First-principles data

[MACE-MPA-0 (machine-learned potential)] Hf8InGaC4Te2 (Imm2): average volume per atom = 17 A^3/atom
[r2SCAN] Li6Ac2AsP3 (Cm): average volume per atom = 19 A^3/atom
[PET-OMAD-S (machine-learned potential)] CaAgBi (P63mc): average volume per atom = 26 A^3/atom
[PET-OMat-S (machine-learned potential)] Zr2TaFe (P4mm): average volume per atom = 19 A^3/atom
[PET-OMat-S (machine-learned potential)] Co8Li3ZnGe4 (I4/mmm): average volume per atom = 12 A^3/atom
[r²SCAN+D3(BJ)] Ta2WS6 (C2/m): average volume per atom = 19 A^3/atom
[PET-OMat-S (machine-learned potential)] BaRhCu2 (R3m): average volume per atom = 22 A^3/atom
[PET-OMAD-S (machine-learned potential)] Hf4GeC2Bi (P-6m2): average volume per atom = 17 A^3/atom
[PBEsol] post-perovskite calcium tin oxide: average volume per atom = 12 A^3/atom; vs experiment: CaSnO3 (Pm-3m): volume 10.97 Å³/atom (diffraction)
[PBEsol] FePt3Ga (C2/c): average volume per atom = 14 A^3/atom
[r2SCAN] In5NAs3Sb (Cm): average volume per atom = 27 A^3/atom
[PBEsol] Y3RhAg2Ga3 (P-62m): average volume per atom = 20 A^3/atom
[optB88-vdW] Sr2TeBr2 (R-3m): average volume per atom = 37 A^3/atom
[r2SCAN] HfPtZn (P21/m): average volume per atom = 17 A^3/atom
[r2SCAN] Nb6NiCu (I4/mmm): average volume per atom = 16 A^3/atom
[r2SCAN] SiN (silicon mononitride) (Pnnm): average volume per atom = 12 A^3/atom
[PBEsol] In3ScO6 (R-3): average volume per atom = 13 A^3/atom
[PBEsol] Ra2ScSbO6 (Fm-3m): average volume per atom = 14 A^3/atom
[r2SCAN] Nb2Zr2B3 (C2/m): average volume per atom = 15 A^3/atom
[r2SCAN] CoPtNi2Al4 (P4mm): average volume per atom = 12 A^3/atom
[r²SCAN+rVV10] ZnMoN2 (P63/mmc): average volume per atom = 10 A^3/atom
[r2SCAN] Be3HgSe4 (P-43m): average volume per atom = 20 A^3/atom
[HSE06] Rb4IrO4 (C2/m): average volume per atom = 22 A^3/atom
[HSE06] TiMo2Si5Ge (C2): average volume per atom = 14 A^3/atom
[r²SCAN+rVV10] PbSn3SeS3 (Cm): average volume per atom = 25 A^3/atom
[r2SCAN] Ta2V (P4/mmm): average volume per atom = 17 A^3/atom
[PBEsol] Ca4Cu2S3O3 (C2): average volume per atom = 16 A^3/atom
[r2SCAN] Cu3Au-type TiPt3: average volume per atom = 15 A^3/atom; vs experiment: volume 14.80 Å³/atom (diffraction)
[EAM (force field)] CoPt2Ni3 (Cm): average volume per atom = 12 A^3/atom
[PBEsol] VFeP (Pnma): average volume per atom = 11 A^3/atom
[r²SCAN-L] TaW2 (P63/mmc): average volume per atom = 18 A^3/atom
[PBEsol] Al6NP3As2 (Pm): average volume per atom = 19 A^3/atom